| compound | space group | system | method | remark | result | expt. |
|---|---|---|---|---|---|---|
| LaPS | No. 62 | +1.5% uniaxial strain along [100] | HSE | - | lattice constant a 5.784 Å; lattice constant b 5.582 Å; lattice constant c 17.20 Å; density 4.832 g/cm³; mean distance to the nearest neighbour 2.657 Å; shortest distance from S to its first shell of neighbours 2.872 Å | - |
| half-Heusler YNiBi | F-43m | - | r²SCAN | - | lattice constant a 6.450 Å; density 8.825 g/cm³; mean distance to the nearest neighbour 2.793 Å; shortest distance from Bi to its first shell of neighbours 2.793 Å; longest distance from Bi to its first shell of neighbours 2.793 Å | a = 6.408 Å (powder XRD) |
| GeO$_{5}$Sc$_{2}$ | No. 15 | +2% uniaxial strain along [010] | r²SCAN | doubtful | hole mass (harmonic mean over directions) 2.716 m_e | - |
| Cu2CdSnTe4 | I-42m | +2% uniaxial strain along [110] | vdW-DF2 | - | energy relative to the unstrained cell 1.622 meV/atom; uniaxial stress, positive in tension 0.770 GPa | - |
| AsBiCo$_{2}$S$_{2}$ | No. 4 | - | PET-OMat-S (machine-learned potential) | - | formation energy -0.27 eV per atom | - |
| Ba$_{2}$OTe | No. 129 | -1% biaxial strain in the (001) plane | GAM | - | electron effective mass 0.41 electron masses | - |
| Al$_{3}$Co$_{3}$Ti$_{2}$ | No. 99 | - | MACE-MPA-0 (machine-learned potential) | - | volume 13.5 Å³ per atom | - |
| Bi$_{2}$Se$_{3}$Sn$_{3}$Te$_{3}$ | No. 12 | +3% biaxial strain in the (010) plane | r²SCAN | - | lattice constant a 14.26 Å; lattice constant b 6.054 Å; lattice constant c 8.895 Å; density 6.396 g/cm³; mean distance to the nearest neighbour 2.983 Å; shortest distance from Sn to its first shell of neighbours 2.876 Å | - |
| Fe2CoPd | P-6m2 | - | GGA-PBEsol | - | density of states within about 0.2 eV of the Fermi level 1.096 states/eV per atom; mean Fermi velocity 2.424 10⁵ m/s; spin polarisation near the Fermi level -68.84 %; largest spin moment on one atom 2.671 μB | - |
| Cu$_{4}$Ir | No. 71 | - | SevenNet-l3i5 (machine-learned potential) | - | lowest optical phonon at the zone centre (negative if imaginary) 50.41 cm⁻¹ | - |
| Au$_{2}$PbSe$_{4}$Si | No. 23 | - | optB88-vdW | doubtful: it relaxed to a cell whose proportions differ from the given one's by over 8% | volume 27.6 Å³ per atom | - |
| InO$_{3}$Si | No. 162 | -2% uniaxial strain along [1-100] | PET-OMAD-S (machine-learned potential) | - | volume 13.4 Å³ per atom | - |
| Cu$_{2}$Te | No. 63 | +2% biaxial strain in the (010) plane, other dimensions held | HSE06+D3(BJ) | - | calculated band gap 0.00 eV | unstrained Cu2Te (phase not stated): optical gap 1.08 eV |
| HfSTe$_{7}$Zr$_{3}$ | No. 156 | at 6 GPa | r2SCAN+D3(BJ) | - | change in volume -13.42 % | - |
| Ba$_{2}$Cu$_{3}$P$_{3}$ | No. 71 | - | r²SCAN | - | density 5.761 g/cm³; mean distance to the nearest neighbour 2.625 Å; lattice constant a 4.167 Å; lattice constant b 4.451 Å; lattice constant c 34.70 Å; mean distance from the Cu site to its first shell of neighbours 2.509 Å | - |
| LaNb$_{2}$ScSi$_{2}$ | No. 46 | - | r²SCAN | - | density of states within about 0.4 eV of the Fermi level 0.679 states/eV per atom | - |
| Al$_{2}$Co$_{8}$MoW | No. 156 | - | HSE | - | magnetic moment 1.32 μB per atom | - |
| Cd$_{2}$IrSr$_{2}$ | No. 12 | - | MACE-MPA-0 (machine-learned potential) | - | volume 29.1 Å³ per atom | - |
| RbKCu4Cl4I2 | Pm | +3% biaxial strain in the (100) plane | r²SCAN | - | calculated band gap 2.41 eV | - |
| CoNi$_{2}$Pb | No. 216 | on the lattice of Ni2CoSn | r²SCAN | - | magnetic moment 0.52 μB per atom | - |
| CsRbSn2O3 | R-3m | +1.2% shear strain between [1-100] and [0001] | MACE-MPA-0+D3(BJ) (machine-learned potential) | - | energy relative to the unstrained cell 0.112 meV/atom; shear stress 0.115 GPa | - |
| Y2Mo2O7 | Fd-3m | at 15 GPa | TM | - | density of states within about 0.4 eV of the Fermi level 0.252 states/eV per atom; spin polarisation near the Fermi level 91.44 %; largest spin moment on one atom 1.691 μB | - |
| AlO$_{4}$Os | No. 14 | - | HSE | doubtful: a missing or small moment may come from starting with too little spin, or none | largest spin moment on one atom 0.787 μB | - |
| SrPb2SnTe3S | Pm | +2% uniaxial strain along [100], other dimensions held | PET-OMAD-S (machine-learned potential) | - | energy relative to the unstrained cell 2.334 meV/atom; uniaxial stress, positive in tension 1.126 GPa | - |
| MoO$_{12}$Sc$_{6}$ | No. 148 | - | mBJ | doubtful | hole mass (harmonic mean over directions) 5.834 m_e | - |
| Ge$_{6}$WZr$_{2}$ | No. 21 | - | TM | doubtful: the cell isn't fully relaxed | volume 16.5 Å³ per atom | - |
| CrFeH | No. 51 | - | r²SCAN | - | calculated band gap 0.00 eV | - |
| FeNiTiZn | No. 216 | - | PET-OMat-S (machine-learned potential) | - | lowest optical phonon at the zone centre (negative if imaginary) 214.5 cm⁻¹ | - |
| FeMn$_{3}$Ni$_{6}$Pd$_{2}$ | No. 25 | - | r²SCAN | - | volume 12.3 Å³ per atom | - |
| MoNi$_{2}$Ru$_{2}$Si$_{6}$Ta | No. 8 | - | r²SCAN | - | calculated band gap 0.00 eV | - |
| B2 AlRu | - | -1.6% biaxial strain in the (110) plane | HISS+SOC | - | volume 12.7 Å³ per atom | unstrained AlRu (Pm-3m): volume 13.39 Å³/atom (diffraction) |
| Cd$_{2}$FeHgTe$_{4}$ | No. 25 | - | HSE | - | calculated band gap 1.51 eV | - |